DFT results

crystal, space group, system, method, result, measured
B11 TiAu, P4/nmm, -, r²SCAN, a 3.325 angstrom; unit-cell edge length c 6.088 angstrom, "a = 3.335, c = 6.028 Å"
H8CdCuO4Cl4, P-1, "F substituting for Cl (2-fold site), 1 in 12", GGA-PBEsol, a 3.986 angstrom; unit-cell parameter b 7.013 angstrom; unit-cell edge length c 8.271 angstrom; mean dopant–nearest-neighbour distance 1.926 angstrom; change in cell volume per atom -1.512 %, -
As₂Se₃ (arsenic(III) selenide), C2/m, "Ti at the As position (TiAs) (3-fold site), 1 out of 12", r²SCAN+rVV10, a 13.63 angstrom; unit-cell parameter b 3.735 angstrom; unit-cell edge length c 9.568 angstrom; average bond length at the dopant site (3 nearest neighbors) 2.521 angstrom; change in cell volume per atom 0.337 %, -
TaBiBa₂O₆, R-3, "Y at the Ta position (YTa), 1 out of 4", r²SCAN, a 6.101 angstrom; unit-cell edge length c 14.79 angstrom; average bond length at the dopant site (6 nearest neighbors) 2.203 angstrom; change in cell volume per atom 0.748 %, -
Pb7S3Se4, Cm, "Te substituting for Se (site 1 of 4), 1 in 12", r²SCAN, a 7.476 angstrom; unit-cell parameter b 4.319 angstrom; unit-cell edge length c 24.80 angstrom; average bond length at the dopant site (6 nearest neighbors) 3.185 angstrom; change in cell volume per atom 0.808 %, -
β-platinic oxide, Pnnm, -, r²SCAN, a 4.510 angstrom; unit-cell parameter b 4.531 angstrom; unit-cell edge length c 3.146 angstrom; density ρ 11.73 g/cm³; mean nearest-neighbor separation 2.004 angstrom; shortest interatomic distance d_min 2.004 angstrom, "a = 4.484, b = 4.539, c = 3.136 Å (experimental value quoted from Range et al. 1987, on the paper's own axes); PtO2 (phase not stated): density = 10200 kg/m³ (298 K)"
GaZr₄Sb, P4/mcc, -, r²SCAN, a 6.766 angstrom; unit-cell edge length c 5.650 angstrom, -
Co₅Ir₃, I-4m2, -, r²SCAN, a 3.669 angstrom; unit-cell edge length c 14.80 angstrom; density ρ 14.52 g/cm³; mean nearest-neighbor separation 2.561 angstrom; mean bond length at the Ir site for 12-fold coordination 2.612 angstrom, -
K₂P₃, Fmmm, "As at the P position (AsP) (8-fold site), x_As = 8.33%", HSE, a 8.672 angstrom; unit-cell parameter b 9.442 angstrom; unit-cell edge length c 14.45 angstrom; average bond length at the dopant site (2 nearest neighbors) 2.277 angstrom; change in cell volume per atom 1.100 %, -
Ta5Cr, Cmmm, -, r²SCAN, a 4.613 angstrom; unit-cell parameter b 13.70 angstrom; unit-cell edge length c 3.225 angstrom; density ρ 15.59 g/cm³; mean nearest-neighbor separation 2.738 angstrom; shortest interatomic distance d_min 2.657 angstrom, -
Ni₆Fe, I4/mmm, "Li at the Ni position (LiNi) (site 3 of 3), x_Li = 3.33%", GGA-PBEsol, a 2.454 angstrom; unit-cell edge length c 24.39 angstrom; average bond length at the dopant site (12 nearest neighbors) 2.460 angstrom; change in cell volume per atom 0.027 %, -
CaMgCu, P31m, "Fe substituting for Cu (next to 3 Ca and 6 Mg), 1 in 18", r²SCAN, a 7.484 angstrom; unit-cell edge length c 4.219 angstrom; average bond length at the dopant site (9 nearest neighbors) 2.898 angstrom; change in cell volume per atom 0.274 %, -
BiCaO₃, C2/c, -, r²SCAN, a 10.48 angstrom; unit-cell parameter b 5.914 angstrom; unit-cell edge length c 10.02 angstrom, -
SrIn₂O₄ (strontium indium oxide), Fd-3m, -, HSE, a 9.452 angstrom; density ρ 5.998 g/cm³; mean nearest-neighbor separation 2.225 angstrom; mean bond length at the In site for 6-fold coordination 2.205 angstrom, -
ordered Cd₀.₂₅Hg₀.₇₅Te, R3m, -, r²SCAN, a 4.649 angstrom; unit-cell edge length c 45.47 angstrom, -
MoTiCN, P6₃mc, "P at the N position (PN), 1 out of 8", GGA-PBEsol, a 2.924 angstrom; unit-cell edge length c 11.18 angstrom; average bond length at the dopant site (6 nearest neighbors) 2.336 angstrom; change in cell volume per atom 3.372 %, -